Relaxed structures from a DFT study of Sr on Si's site in ZrSiO4 (I41/amd)

They can include metastable forms and reference structures, such as a clean host or a free molecule. Learned potentials proposed many of the starting structures, and made any amorphous part.

A periodic cell (O168Si41SrZr42, charge +3, atomic moments summing to 0.8 μB), relaxed in r2SCAN with forces of up to 0.19 eV/Å left:
252
Lattice="-13.2452 0 5.988 -6.6226 -13.2452 0 3.3113 3.3113 14.9701" pbc="T T T"
O -4.575 -8.222 0.352
Si -3.321 -4.947 0.75
O -6.606 -12.787 1.035
O -9.918 -12.802 1.832
O -3.342 -6.17 1.829
O -3.304 -3.731 1.822
Sr -6.05 -10.86 2.286
Si -6.624 -4.759 2.302
Zr -3.312 -1.639 2.259
O -1.206 -1.638 2.647
O -7.818 -8.3 2.653
O -5.443 -8.348 2.67
O -5.401 -1.61 2.686
O -12.023 -11.556 3.317
O -7.848 -4.877 3.341
O -5.399 -4.869 3.342
O -7.834 -11.611 3.509
Zr -9.864 -11.593 3.749
Zr -9.946 -4.959 3.75
Si -6.648 -8.249 3.799
Zr -3.307 -4.943 3.758
Si -6.627 -1.623 3.752
O -3.343 -7.083 4.144
O -9.935 -9.493 4.156
O -9.916 -7.062 4.161
O -9.941 -2.867 4.173
O -3.297 -2.866 4.17
O -3.309 -0.432 4.184
O -13.279 -9.505 4.815
O -6.627 -9.52 4.79
O -13.262 -7.084 4.813
O -6.631 -7.024 4.819
O -6.63 -2.846 4.826
O -6.646 -0.414 4.827
O -0.065 -0.458 4.873
Zr -13.252 -11.587 5.217
Si -9.931 -8.281 5.239
Zr -13.251 -5.025 5.24
Si -9.943 -1.647 5.242
Zr -6.629 -4.926 5.27
Si -3.312 -1.653 5.253
Zr -6.905 -11.632 5.36
O -17.899 -11.665 5.738
O -15.384 -11.586 5.657
O -11.233 -11.586 5.688
O -11.163 -4.991 5.662
O -8.72 -4.968 5.673
O -4.534 -4.964 5.666
O -2.098 -4.971 5.66
O -8.855 -11.587 5.756
O -15.375 -8.314 6.332
O -11.155 -8.281 6.306
O -8.709 -8.29 6.312
O -4.544 -8.303 6.285
O -4.537 -1.659 6.317
O -2.102 -1.663 6.337
O -11.168 -1.646 6.318
O -8.731 -1.634 6.326
Si -16.597 -11.625 6.697
Zr -13.233 -8.291 6.726
Si -9.944 -4.984 6.736
Si -3.315 -4.967 6.735
Zr -13.252 -1.757 6.736
Zr -6.617 -1.653 6.743
Si -10.071 -11.59 6.804
Zr -6.631 -8.267 6.769
O -13.2 -10.368 7.155
O -6.738 -10.358 7.214
O -13.262 -6.219 7.165
O -6.619 -6.182 7.173
O -13.239 -3.784 7.177
O -6.623 -3.745 7.171
O -6.583 0.432 7.163
O -0.05 0.427 7.208
O -16.707 -10.412 7.809
O -9.939 -6.195 7.814
O -3.319 -6.193 7.8
O -9.956 -3.758 7.804
O -3.317 -3.758 7.82
O -9.963 0.448 7.834
O -3.364 0.427 7.848
O -9.987 -10.365 7.852
Si -13.082 -11.59 8.199
Zr -9.935 -8.278 8.246
Zr -3.312 -8.274 8.193
Zr -16.514 -8.223 8.231
Si -13.25 -5.007 8.245
Si -6.625 -4.965 8.249
Zr -9.926 -1.708 8.242
Zr -3.311 -1.662 8.245
Si -0.015 1.658 8.267
O -14.463 -8.308 8.654
O -12.026 -8.286 8.656
O -5.407 -8.281 8.654
O -7.845 -8.247 8.667
O -7.835 -1.654 8.653
O -5.398 -1.657 8.665
O -1.223 -1.678 8.67
O -12.022 -1.587 8.675
O -14.289 -11.566 9.283
O -11.931 -11.596 9.324
O -14.475 -4.995 9.306
O -12.03 -4.997 9.309
O -7.848 -4.959 9.314
O -5.407 -4.969 9.326
O 1.233 1.666 9.294
O -1.21 1.632 9.352
Zr -16.208 -11.631 9.622
Si -13.238 -8.292 9.732
Si -6.624 -8.274 9.737
Zr -9.942 -4.983 9.731
Zr -3.317 -4.973 9.711
Si -6.617 -1.652 9.733
Si 0.003 -1.666 9.732
Si -13.256 -1.635 9.742
Zr -3.258 1.655 9.766
O -16.515 -9.532 10.119
O -3.297 -7.07 10.134
O -9.944 -2.882 10.148
O -9.811 -0.443 10.146
O -9.912 -9.495 10.176
O -9.942 -7.059 10.158
O -3.321 -2.894 10.178
O -3.292 -0.441 10.175
O -18.188 -11.722 10.375
O -13.237 -9.518 10.799
O -6.638 -9.503 10.799
O -13.255 -7.073 10.801
O -6.62 -7.059 10.82
O -13.247 -2.885 10.783
O -6.616 -2.867 10.811
O -6.619 -0.422 10.8
O 0.008 -0.448 10.809
Si -3.308 -8.324 11.148
Si -16.561 -8.309 11.205
Si -9.937 -8.271 11.236
Zr -13.248 -4.971 11.222
Zr -6.64 -4.964 11.236
Si -9.912 -1.662 11.221
Si -3.307 -1.662 11.233
Zr 0.018 1.645 11.238
Zr -6.521 1.652 11.258
O -15.364 -11.625 11.597
O -11.158 -4.97 11.646
O -8.715 -4.978 11.656
O -4.54 -4.994 11.693
O -2.093 -4.964 11.661
O -4.495 1.678 11.675
O -2.061 1.674 11.678
O -17.949 -11.322 11.781
O -4.537 -8.342 12.221
O -15.344 -8.292 12.279
O -11.156 -8.273 12.305
O -8.717 -8.253 12.312
O -8.707 -1.68 12.308
O -2.097 -1.666 12.321
O -11.15 -1.628 12.273
O -4.521 -1.642 12.316
Zr -13.243 -8.271 12.716
Zr -6.656 -8.285 12.714
Si -9.941 -4.966 12.716
Si -3.305 -4.904 12.706
Zr -13.252 -1.682 12.73
Zr -6.625 -1.66 12.727
Zr 0.009 -1.663 12.724
Si -9.892 1.65 12.714
Si -3.273 1.706 12.74
O -13.243 -10.377 13.134
O -6.604 -10.377 13.136
O -13.257 -6.191 13.144
O -13.25 -3.758 13.142
O -6.645 -3.747 13.14
O -6.602 0.442 13.142
O -6.567 -6.193 13.19
O 0.006 0.428 13.161
O -3.031 -6.347 13.63
O -16.56 -10.378 13.748
O -9.961 0.42 13.741
O -9.913 -10.325 13.806
O -9.939 -6.175 13.797
O -3.335 -3.767 13.839
O -9.945 -3.746 13.787
O -3.294 0.485 13.801
Zr -3.366 -8.519 14.012
Zr -9.933 -8.242 14.23
Si -13.256 -4.974 14.219
Si -6.621 -4.945 14.233
Zr -9.934 -1.681 14.212
Zr -3.312 -1.53 14.199
Si -6.611 1.659 14.222
Si 0.008 1.658 14.222
O -5.379 -8.384 14.621
O -14.469 -8.292 14.629
O -12.026 -8.266 14.638
O -12.025 -1.669 14.64
O -7.831 -1.655 14.645
O -7.822 -8.262 14.653
O -5.386 -1.647 14.656
O -1.237 -1.639 14.655
O -3.445 -6.572 15.03
O -14.473 -4.974 15.297
O -12.037 -4.972 15.292
O -7.844 -4.975 15.303
O -5.406 -4.823 15.31
O -7.847 1.649 15.268
O -5.395 1.676 15.292
O -1.206 1.685 15.3
O 1.238 1.66 15.286
Si -13.249 -8.28 15.701
Si -6.59 -8.289 15.714
Zr -9.949 -4.962 15.705
Si -6.615 -1.65 15.723
Zr -9.93 1.622 15.697
Zr -3.301 1.747 15.729
Zr -3.355 -4.576 15.822
O -16.566 -9.533 16.071
O -9.932 -9.451 16.145
O -9.938 -7.031 16.142
O -9.933 -2.892 16.133
O -9.934 -0.461 16.119
O -3.297 -2.66 16.182
O -3.315 -0.297 16.152
O -13.229 -9.502 16.774
O -13.263 -7.067 16.789
O -6.511 -7.043 16.754
O -13.248 -2.885 16.798
O -6.611 -2.863 16.808
O -6.615 -0.427 16.79
Si -9.923 -8.24 17.222
Zr -13.239 -4.965 17.212
Zr -6.671 -4.959 17.22
Si -9.935 -1.675 17.205
Zr -6.611 1.65 17.208
O -11.172 -4.982 17.638
O -8.73 -4.975 17.642
O -11.14 1.579 17.612
O -8.703 1.583 17.605
O -4.535 1.699 17.651
O -15.334 -8.403 18.212
O -11.165 -8.261 18.276
O -11.153 -1.684 18.28
O -8.716 -1.678 18.278
Zr -13.236 -8.289 18.661
Si -9.955 -4.985 18.707
Si -9.918 1.515 18.667
O -13.259 -3.764 19.144
O -6.647 2.889 19.14
O -13.303 -6.216 19.167
O -9.925 2.732 19.733
O -9.925 0.343 19.779
Si -13.287 -4.976 20.222
O -12.035 -1.673 20.637

A periodic cell (O64Si15SrZr16, charge +1, atomic moments summing to 0.9 μB), relaxed in r2SCAN with forces of up to 0.59 eV/Å left:
96
Lattice="6.6226 -6.6226 5.988 6.6226 6.6226 5.988 -6.6226 -6.6226 5.988" pbc="T T T"
O -1.214 -1.688 2.656
O 1.194 -1.599 2.67
Si -0.017 -1.668 3.764
O 1.444 1.115 3.765
Zr 3.404 1.539 3.916
O 3.293 -2.938 4.165
O 3.425 -0.533 4.159
O 0.014 -2.92 4.791
O -0.15 -0.522 4.901
Zr 0.008 -4.964 5.236
Si 3.269 -1.717 5.236
O 4.469 -5.154 5.564
O -2.141 -4.966 5.647
O 2.065 -4.961 5.657
O 4.62 1.633 5.732
O -4.68 -4.978 5.884
O 2.185 1.726 5.863
O 2.044 -1.683 6.305
O 4.46 -1.578 6.307
Zr 6.523 -1.579 6.547
Si 3.313 -5.007 6.701
O 6.123 -3.591 6.667
Si -3.301 -5.016 6.769
Zr -0.028 -1.662 6.774
Si 3.434 1.661 6.841
Zr 6.612 4.86 6.776
O -0.02 -6.165 7.132
O 6.643 0.461 7.118
O -0.026 -3.73 7.163
O 6.654 2.871 7.172
O -3.249 -6.239 7.817
O 3.229 -6.203 7.801
O 3.373 -3.778 7.772
O -3.306 -3.79 7.857
O 3.381 0.43 7.884
O 3.461 2.884 7.888
O 5.848 -5.822 7.986
Zr -3.297 -8.307 8.216
Zr 3.303 -8.283 8.227
Si -0.002 -4.957 8.217
Zr 3.297 -1.667 8.232
Si 6.638 1.628 8.234
Sr 7.555 -4.003 8.261
O -1.211 -8.217 8.556
O 1.235 -8.145 8.554
O 5.379 -1.626 8.623
O 7.817 -1.617 8.598
O -1.213 -1.573 8.724
O 1.212 -1.589 8.713
O 5.445 -5.276 9.156
O -1.179 -4.953 9.323
O 1.23 -4.936 9.279
O 5.428 1.62 9.313
O 7.86 1.615 9.287
Si 0.014 -8.15 9.598
Zr 3.266 -4.992 9.689
Si 6.593 -1.624 9.686
Zr 9.925 1.612 9.687
Si 0.008 -1.554 9.808
Zr 3.329 1.643 9.751
O 3.293 -2.889 10.117
O 9.914 -2.916 10.145
O 9.888 -0.479 10.116
O 3.273 -9.521 10.169
O 3.305 -7.083 10.162
O 3.271 -0.436 10.194
O 0.077 -9.394 10.58
O 6.667 -2.984 10.593
O -0.015 -6.978 10.72
O 0.006 -2.832 10.827
O 6.615 -0.466 10.805
O 0 -0.382 10.972
Zr -0.096 -11.396 11.107
Si 3.287 -8.307 11.238
Zr 0.059 -4.922 11.207
Si 3.29 -1.688 11.22
Si 9.928 -1.69 11.208
Zr 6.791 -5.081 11.266
O 4.585 -4.966 11.536
O 2.132 -4.967 11.626
O 4.539 -1.718 12.246
O 2.057 -8.326 12.297
O 4.501 -8.339 12.331
O 2.08 -1.686 12.317
O 8.712 -1.704 12.272
O 11.153 -1.658 12.288
Si 3.396 -4.968 12.658
Zr 6.623 -1.655 12.671
O 6.664 -3.717 13.118
O 6.67 -6.182 13.168
O 3.375 -6.195 13.735
O 3.353 -3.765 13.752
Zr 3.347 -8.255 14.218
Si 6.67 -4.926 14.193
O 5.416 -4.927 15.23
O 7.877 -4.928 15.281

A periodic cell (O64Si15SrZr16, charge +3, atomic moments summing to 0.9 μB), relaxed in r2SCAN with forces of up to 0.30 eV/Å left:
96
Lattice="6.6226 -6.6226 5.988 6.6226 6.6226 5.988 -6.6226 -6.6226 5.988" pbc="T T T"
O -1.202 -1.56 2.611
O 1.203 -1.609 2.644
Si -0.014 -1.627 3.73
O 1.404 1.089 3.661
Zr 3.507 1.546 3.874
O 3.297 -2.938 4.162
O 3.366 -0.505 4.187
O -0.024 -2.879 4.767
O -0.082 -0.457 4.855
Zr -0.005 -4.953 5.235
Si 3.284 -1.731 5.242
O 4.442 -5.187 5.524
O -2.163 -5.001 5.612
O 2.044 -4.995 5.64
O 4.627 1.62 5.712
O 2.178 1.667 5.776
O -4.745 -4.995 5.987
O 2.063 -1.684 6.306
O 4.504 -1.654 6.308
Si 3.284 -5.031 6.684
Zr -0.01 -1.667 6.737
Zr 6.537 -1.453 6.677
Si -3.288 -5.045 6.76
Si 3.41 1.638 6.799
Zr 6.623 4.844 6.755
O 5.899 -3.927 6.919
O -0.022 -3.74 7.144
O 6.657 0.495 7.118
O -0.007 -6.185 7.16
O 6.651 2.878 7.155
O 3.297 -3.785 7.741
O -3.205 -6.243 7.84
O 3.264 -6.218 7.801
O 5.704 -5.178 7.778
O -3.219 -3.803 7.838
O 3.379 0.411 7.849
O 3.425 2.863 7.849
Zr -3.296 -8.324 8.22
Zr 3.295 -8.294 8.231
Si 0.03 -4.958 8.208
Zr 3.284 -1.694 8.237
Si 6.642 1.669 8.239
Sr 7.703 -3.931 8.259
O -1.212 -8.301 8.646
O 5.405 -1.623 8.622
O 7.811 -1.569 8.609
O 1.219 -8.288 8.657
O -1.198 -1.6 8.702
O 1.219 -1.607 8.684
O 5.436 -4.868 9.091
O -1.137 -4.956 9.331
O 1.249 -4.939 9.281
O 5.424 1.637 9.293
O 7.853 1.637 9.289
Si 0 -8.267 9.716
Zr 3.28 -4.992 9.678
Si 6.598 -1.6 9.725
Zr 3.356 1.629 9.712
Zr 9.906 1.605 9.684
Si 0.023 -1.601 9.776
O 3.311 -2.889 10.117
O 9.863 -2.938 10.132
O 9.891 -0.499 10.104
O 3.291 -9.539 10.168
O 3.288 -7.089 10.169
O 3.275 -0.438 10.181
O 6.719 -2.954 10.625
O -0.021 -9.454 10.839
O 0.001 -7.022 10.772
O 0.023 -2.859 10.806
O 6.593 -0.443 10.831
O 0.011 -0.417 10.928
Zr -0.096 -11.549 11.053
Si 3.28 -8.321 11.238
Zr 0.09 -4.926 11.189
Si 3.309 -1.684 11.219
Si 9.911 -1.706 11.208
Zr 6.731 -5.019 11.287
O 4.594 -4.968 11.542
O 2.142 -4.967 11.619
O 2.05 -8.381 12.323
O 4.511 -8.3 12.313
O 2.093 -1.683 12.308
O 4.55 -1.718 12.268
O 8.708 -1.688 12.3
O 11.158 -1.692 12.261
Si 3.397 -4.968 12.658
Zr 6.626 -1.645 12.725
O 6.675 -6.184 13.149
O 6.675 -3.739 13.111
O 3.369 -6.196 13.733
O 3.358 -3.772 13.754
Zr 3.395 -8.235 14.214
Si 6.677 -4.945 14.185
O 5.427 -4.948 15.226
O 7.862 -4.936 15.306

A periodic cell (O64Si15SrZr16, charge +4, net moment 2 μB), relaxed in HSE06 with forces of up to 0.17 eV/Å left:
96
Lattice="6.6226 -6.6226 5.988 6.6226 6.6226 5.988 -6.6226 -6.6226 5.988" pbc="T T T"
O -1.227 -1.628 2.629
O 1.203 -1.558 2.675
Zr 3.667 1.597 3.633
Si -0.033 -1.62 3.729
O 3.414 -0.453 4.134
O 3.345 -2.89 4.199
O 1.71 1.505 4.47
O -0.017 -2.854 4.796
O -0.131 -0.425 4.824
Zr 0.006 -4.963 5.239
Si 3.329 -1.641 5.239
O -2.123 -4.994 5.642
O 4.501 1.624 5.619
O 4.545 -5.099 5.654
O 2.116 -4.985 5.681
O -4.636 -5.047 5.754
O 6.477 -3.261 6.011
O 2.079 -1.625 6.279
O 4.517 -1.556 6.343
Si -3.32 -5.025 6.697
Si 3.35 -5.002 6.748
Zr -0.022 -1.702 6.694
Zr 6.602 4.944 6.71
Zr 6.566 -1.303 6.846
Si 3.365 1.661 6.758
O 6.594 -6.112 7.037
O 0.054 -6.217 7.136
O 0.046 -3.785 7.108
O 6.601 0.619 7.194
O 6.615 2.956 7.172
O -3.335 -6.188 7.836
O 3.342 -6.196 7.849
O -3.418 -3.814 7.812
O 3.412 -3.766 7.803
O 3.306 0.435 7.787
O 3.325 2.865 7.813
Zr 3.312 -8.279 8.233
Si 0.156 -4.992 8.168
Sr 7.372 -4.222 8.233
Zr 3.263 -1.676 8.214
Zr -3.329 -8.329 8.251
Si 6.6 1.809 8.298
O -1.225 -1.752 8.614
O 1.207 -1.746 8.607
O 5.404 -1.679 8.63
O -1.218 -8.284 8.678
O 1.212 -8.269 8.654
O 7.778 -1.766 8.654
O -1.034 -4.994 9.272
O 1.303 -4.976 9.294
O 5.375 1.706 9.33
O 5.48 -4.997 9.429
O 7.807 1.701 9.358
Si 0.007 -8.226 9.709
Si -0.004 -1.767 9.669
Zr 3.298 1.641 9.71
Zr 3.292 -4.989 9.755
Si 6.567 -1.668 9.769
Zr 9.89 1.632 9.771
O 9.966 -2.934 10.116
O 3.299 -0.455 10.135
O 9.893 -0.495 10.13
O 3.253 -9.523 10.171
O 3.299 -7.075 10.171
O 3.321 -2.895 10.154
O 0.273 -9.663 10.635
O 6.545 -2.983 10.712
O -0.006 -0.565 10.746
O -0.029 -7.092 10.847
O -0.012 -2.944 10.781
O 6.6 -0.47 10.823
Zr -0.055 -11.815 11.034
Si 3.254 -8.297 11.245
Zr 0.05 -4.92 11.227
Si 3.301 -1.668 11.227
Si 9.917 -1.716 11.209
Zr 6.401 -5.024 11.421
O 2.026 -4.98 11.673
O 4.405 -4.977 11.708
O 8.554 -4.687 11.818
O 4.475 -8.32 12.324
O 2.036 -8.248 12.337
O 4.514 -1.669 12.319
O 8.692 -1.717 12.283
O 11.139 -1.67 12.283
O 2.074 -1.65 12.3
Zr 6.61 -1.671 12.744
Si 3.203 -4.974 12.785
O 6.554 -6.232 13.166
O 6.51 -3.761 13.201
O 3.216 -6.195 13.84
O 3.225 -3.762 13.847
Zr 3.342 -8.25 14.221
Si 6.584 -5.008 14.221
O 7.831 -5.08 15.242
O 5.36 -5.042 15.275

A periodic cell (O64Si15SrZr16, charge +3, net moment 1 μB), relaxed in HSE06 with forces of up to 0.14 eV/Å left:
96
Lattice="6.6226 -6.6226 5.988 6.6226 6.6226 5.988 -6.6226 -6.6226 5.988" pbc="T T T"
O -1.215 -1.627 2.635
O 1.211 -1.573 2.676
Zr 3.664 1.602 3.617
Si -0.022 -1.626 3.736
O 3.416 -0.451 4.133
O 3.36 -2.887 4.203
O 1.72 1.538 4.458
O -0.023 -2.874 4.789
O -0.065 -0.464 4.861
Si 3.342 -1.638 5.243
Zr -0.006 -4.955 5.256
O 4.549 -5.092 5.644
O 4.486 1.628 5.608
O -4.645 -5.059 5.718
O -2.139 -4.978 5.657
O 2.115 -4.982 5.678
O 1.906 1.901 5.831
O 6.494 -3.253 5.995
O 2.099 -1.636 6.288
O 4.532 -1.548 6.347
Si -3.355 -5.019 6.693
Si 3.351 -5.002 6.741
Zr -0.011 -1.695 6.683
Si 3.348 1.662 6.746
Zr 6.61 4.93 6.712
Zr 6.579 -1.305 6.855
O 6.625 -6.127 7.008
O 0.064 -6.218 7.138
O 0.061 -3.784 7.118
O 6.583 0.613 7.193
O 6.605 2.951 7.173
O -3.345 -6.188 7.828
O 3.353 -6.205 7.821
O -3.474 -3.817 7.814
O 3.431 -3.758 7.779
O 3.304 0.436 7.783
O 3.317 2.867 7.806
Zr 3.323 -8.265 8.235
Si 0.192 -4.997 8.179
Zr 3.271 -1.686 8.219
Zr -3.324 -8.326 8.252
Sr 7.219 -4.238 8.291
Si 6.585 1.805 8.298
O 1.217 -8.281 8.646
O -1.227 -1.76 8.613
O 1.21 -1.731 8.603
O 5.42 -1.692 8.644
O -1.216 -8.283 8.675
O 7.785 -1.755 8.659
O -1.026 -4.998 9.265
O 1.338 -4.982 9.296
O 5.36 1.707 9.329
O 7.795 1.703 9.357
O 5.435 -4.997 9.523
Si 0.013 -8.232 9.699
Zr 3.442 -4.988 9.745
Si -0.002 -1.77 9.662
Zr 3.288 1.643 9.705
Si 6.585 -1.644 9.786
Zr 9.878 1.633 9.782
O 9.984 -2.927 10.117
O 9.903 -0.494 10.135
O 3.303 -0.446 10.135
O 3.246 -9.529 10.172
O 3.297 -7.088 10.165
O 3.311 -2.88 10.15
O 0.262 -9.671 10.621
O -0.006 -0.566 10.738
O -0.022 -7.108 10.846
O -0.006 -2.943 10.775
O 6.614 -2.901 10.794
O 6.597 -0.424 10.811
Zr -0.061 -11.813 11.011
Si 3.255 -8.299 11.241
Zr 0.07 -4.928 11.203
Si 3.304 -1.662 11.224
Si 9.933 -1.713 11.213
Zr 6.34 -5.021 11.342
O 2.006 -4.981 11.699
O 4.385 -4.988 11.77
O 4.471 -8.329 12.327
O 2.038 -8.241 12.334
O 4.511 -1.663 12.32
O 8.716 -1.704 12.292
O 11.159 -1.675 12.28
O 2.075 -1.647 12.297
Zr 6.625 -1.682 12.724
Si 3.166 -4.979 12.81
O 6.524 -6.241 13.15
O 6.493 -3.755 13.191
O 3.182 -6.201 13.864
O 3.204 -3.763 13.867
Zr 3.338 -8.26 14.223
Si 6.566 -5.013 14.19
O 7.817 -5.084 15.217
O 5.347 -5.047 15.26

A periodic cell (O64Si15SrZr16, charge +2, net moment 2 μB), relaxed in HSE06 with forces of up to 0.28 eV/Å left:
96
Lattice="6.6226 -6.6226 5.988 6.6226 6.6226 5.988 -6.6226 -6.6226 5.988" pbc="T T T"
O -1.218 -1.632 2.62
O 1.21 -1.584 2.675
Zr 3.699 1.597 3.629
Si -0.029 -1.632 3.73
O 3.426 -0.462 4.102
O 3.33 -2.89 4.173
O 1.769 1.465 4.565
O -0.032 -2.88 4.779
O -0.08 -0.468 4.86
Zr -0.003 -4.963 5.224
Si 3.321 -1.645 5.213
O 4.5 -5.112 5.604
O -2.125 -4.998 5.646
O 4.493 1.612 5.618
O -4.627 -4.991 5.729
O 2.095 -4.973 5.669
O 2.085 -1.628 6.265
O 4.512 -1.553 6.301
O 6.312 -3.527 6.624
Si -3.332 -5 6.69
Si 3.337 -4.993 6.728
Zr -0.008 -1.681 6.695
Zr 6.577 -1.48 6.698
Zr 6.601 4.913 6.694
Si 3.366 1.675 6.768
O 6.646 -6.178 7.031
O 0.071 -6.193 7.115
O 0.055 -3.765 7.109
O 6.613 0.505 7.167
O 6.599 2.889 7.155
O -3.39 -6.167 7.831
O 3.36 -6.197 7.808
O -3.368 -3.803 7.815
O 3.408 -3.748 7.762
O 3.281 0.443 7.787
O 3.359 2.877 7.825
Zr -3.323 -8.323 8.228
Zr 3.312 -8.257 8.226
Si 0.205 -4.977 8.165
Zr 3.293 -1.679 8.205
Si 6.586 1.704 8.257
Sr 7.387 -4.392 8.421
O 1.214 -8.257 8.618
O -1.22 -8.214 8.611
O 7.787 -1.826 8.623
O -1.228 -1.717 8.626
O 1.212 -1.705 8.606
O 5.393 -1.628 8.627
O -1.012 -4.983 9.257
O 1.356 -4.96 9.275
O 5.363 1.658 9.306
O 7.796 1.672 9.331
O 5.449 -4.997 9.542
Si -0.005 -8.245 9.677
Zr 3.462 -4.979 9.73
Si 0.003 -1.703 9.682
Si 6.58 -1.657 9.731
Zr 3.282 1.648 9.715
Zr 9.88 1.622 9.771
O 3.322 -2.875 10.139
O 9.97 -2.949 10.12
O 9.875 -0.513 10.118
O 3.268 -0.435 10.135
O 3.278 -9.521 10.158
O 3.305 -7.081 10.155
O 0.013 -9.542 10.66
O -0.002 -7.048 10.782
O -0.006 -2.914 10.772
O 6.612 -2.907 10.771
O 0.009 -0.494 10.751
O 6.624 -0.443 10.783
Zr -0.081 -11.649 11.097
Si 3.279 -8.297 11.225
Zr 0.09 -4.946 11.21
Si 3.292 -1.657 11.21
Si 9.924 -1.723 11.204
Zr 6.349 -5.005 11.37
O 2.028 -4.966 11.68
O 4.397 -5 11.772
O 8.561 -4.623 11.876
O 2.057 -8.284 12.302
O 4.485 -8.308 12.321
O 2.073 -1.667 12.294
O 8.717 -1.703 12.289
O 11.153 -1.684 12.264
O 4.505 -1.644 12.295
Zr 6.622 -1.66 12.701
Si 3.174 -4.982 12.803
O 6.569 -6.21 13.17
O 6.464 -3.732 13.195
O 3.184 -6.208 13.848
O 3.216 -3.764 13.855
Zr 3.324 -8.268 14.213
Si 6.569 -4.977 14.217
O 5.346 -5.035 15.274
O 7.809 -4.977 15.258

A periodic cell (O64Si15SrZr16, charge +1, net moment 1 μB), relaxed in HSE06 with forces of up to 0.32 eV/Å left:
96
Lattice="6.6226 -6.6226 5.988 6.6226 6.6226 5.988 -6.6226 -6.6226 5.988" pbc="T T T"
O 1.226 -1.632 2.643
O -1.222 -1.526 2.69
Si 0.025 -1.623 3.729
Zr 3.167 1.652 3.75
O 3.327 -2.878 4.161
O 3.317 -0.44 4.167
O 0.01 -2.872 4.779
O 0.079 -0.454 4.858
Zr -0.012 -4.972 5.206
Si 3.336 -1.659 5.231
O -4.478 -5.055 5.579
O -2.09 -4.973 5.673
O 2.078 -4.997 5.655
O 4.548 -4.935 5.664
O 4.588 1.659 5.69
O 2.221 1.624 5.8
O 2.131 -1.676 6.322
O 4.553 -1.645 6.313
O 6.888 -3.528 6.649
Si -3.341 -4.982 6.725
Si 3.302 -4.981 6.677
Zr 0.002 -1.685 6.68
Zr 6.651 -1.493 6.705
Zr 6.636 5.075 6.675
Si 3.45 1.646 6.82
O 6.641 -6.218 6.899
O -0.079 -6.201 7.114
O -0.062 -3.773 7.1
O 6.636 2.917 7.149
O 6.63 0.509 7.177
O -3.363 -6.185 7.806
O 3.389 -6.152 7.817
O 3.363 -3.795 7.811
O -3.408 -3.74 7.763
O 3.444 0.416 7.86
O 3.399 2.866 7.866
Zr 3.322 -8.313 8.222
Zr -3.331 -8.249 8.223
Si -0.207 -4.983 8.163
Zr 3.308 -1.647 8.22
Si 6.654 1.737 8.244
Sr 5.892 -4.651 8.347
O -1.221 -8.262 8.627
O 1.215 -8.222 8.623
O 5.447 -1.865 8.628
O 1.228 -1.759 8.589
O -1.222 -1.737 8.575
O 7.844 -1.638 8.632
O 1.016 -4.992 9.25
O -1.358 -4.958 9.27
O 5.442 1.686 9.326
O 7.874 1.674 9.303
Zr 2.923 -5.001 9.611
O 7.807 -4.966 9.569
Si -0.004 -1.75 9.642
Si -0.002 -8.26 9.695
Si 6.65 -1.686 9.731
Zr 9.962 1.663 9.723
Zr 3.353 1.637 9.77
O 3.183 -7.063 10.087
O 3.262 -2.941 10.121
O 9.913 -2.87 10.139
O 3.365 -0.509 10.116
O 9.962 -0.433 10.13
O 3.303 -9.491 10.151
O 4.852 -5.141 10.548
O -0.023 -9.553 10.682
O 0.003 -2.931 10.746
O -0.003 -0.513 10.655
O -0.006 -7.05 10.79
O 6.638 -2.902 10.811
O 6.603 -0.452 10.769
Zr 0.064 -11.727 11.152
Si 3.291 -8.25 11.194
Zr -0.087 -4.924 11.237
Si 3.319 -1.716 11.205
Si 9.938 -1.651 11.209
Zr 6.891 -4.987 11.385
O 2.134 -5.002 11.603
O 4.682 -4.621 11.877
O 4.527 -8.231 12.244
O 2.102 -8.178 12.287
O 2.102 -1.684 12.267
O 4.529 -1.697 12.287
O 11.146 -1.672 12.292
O 8.724 -1.632 12.295
Zr 6.616 -1.663 12.712
Si 3.253 -4.941 12.758
O 6.672 -6.214 13.178
O 6.774 -3.739 13.217
O 3.329 -6.178 13.77
O 3.271 -3.741 13.814
Zr 3.314 -8.295 14.19
Si 6.672 -4.989 14.243
O 5.417 -4.995 15.259
O 7.904 -5.05 15.28
